Computed values

ordered Cd₀.₅Hg₀.₅Se₀.₇₅Te₀.₂₅ in #156; DFT (r2SCAN); a-axis length: 4.433 Å; unit cell dimension c: 14.50 Å; mass per unit volume: 6.667 g/cm3; avg. NN distance rNN: 2.689 Å
C₅H₄N₂O₃Te₂ in #2, at a pressure of 2 GPa; HSE06+D3; a-axis length: 6.341 Å; b lattice parameter: 7.700 Å; unit cell dimension c: 8.773 Å; mass per unit volume: 3.397 g/cm3; avg. NN distance rNN: 1.273 Å; average Te-site bond length (2 nearest neighbors): 2.100 Å
TlCuO₂ in #194, biaxial ε∥ = +1.5%, (0001) plane; DFT (r2SCAN); a-axis length: 3.529 Å; unit cell dimension c: 11.60 Å; mass per unit volume: 7.963 g/cm3; avg. NN distance rNN: 1.936 Å; minimum distance from O to its nearest neighbors: 1.811 Å; maximum first-shell O–neighbour separation r_max: 1.811 Å
Sr₆AgIn in #139, under uniaxial strain of -0.75% in the [110] direction; DFT (r2SCAN); a-axis length: 5.787 Å; unit cell dimension c: 20.80 Å; mass per unit volume: 3.568 g/cm3; avg. NN distance rNN: 3.606 Å; minimum distance from Ag to its nearest neighbors: 3.450 Å; maximum first-shell Ag–neighbour separation r_max: 3.450 Å
MoO3-II in P21/m, -1% biaxial strain in the (001) plane; r²SCAN+rVV10; a-axis length: 3.863 Å; b lattice parameter: 3.649 Å; unit cell dimension c: 7.132 Å; mass per unit volume: 4.887 g/cm3; avg. NN distance rNN: 1.757 Å; minimum distance from Mo to its nearest neighbors: 1.674 Å; vs expt.: MoO3 (P21/m): a = 3.954, b = 3.687, c = 7.095 Å (on the paper's own axes); unstrained MoO3 (rhombic, Pnma): density = 4.7 g/cm³
C₁₄H₄S₁₂ in #4; HSE06+D3; a-axis length: 6.482 Å; b lattice parameter: 18.22 Å; unit cell dimension c: 9.023 Å; mass per unit volume: 1.840 g/cm3; avg. NN distance rNN: 1.432 Å; angle β between the conventional lattice vectors a and c: 109.4 deg
Zr₂Co₂Ni in #71; DFT (r2SCAN); a-axis length: 3.954 Å; b lattice parameter: 5.032 Å; unit cell dimension c: 7.488 Å; mass per unit volume: 8.004 g/cm3; avg. NN distance rNN: 2.425 Å; minimum distance from Co to its nearest neighbors: 2.274 Å
LaAg₂BiS₄ in #10; DFT (r2SCAN); a-axis length: 6.641 Å; b lattice parameter: 4.135 Å; unit cell dimension c: 7.186 Å; mass per unit volume: 6.293 g/cm3; avg. NN distance rNN: 2.807 Å; angle β between the conventional lattice vectors a and c: 112.3 deg